Simulation summary

PET-OMAD-S (machine-learned potential) run on InAuS3 in Cc finished: volume = 23.4 Å³/atom
DFT (LDA) run on WMoN in R3m finished: volume = 11.7 Å³/atom
rev-vdW-DF2 run on Sn₂FeNbO₆ in #25, under uniaxial strain of -1.6% in the [010] direction finished: volume = 13.8 Å³/atom
DFT (PBE) run on LaAlO₃ (lanthanum aluminium oxide) in #140, under uniaxial strain of +1% in the [001] direction finished: volume = 11.2 Å³/atom; vs observed: unstrained LaAlO3 (Pm-3m): volume 11.08 Å³/atom (diffraction)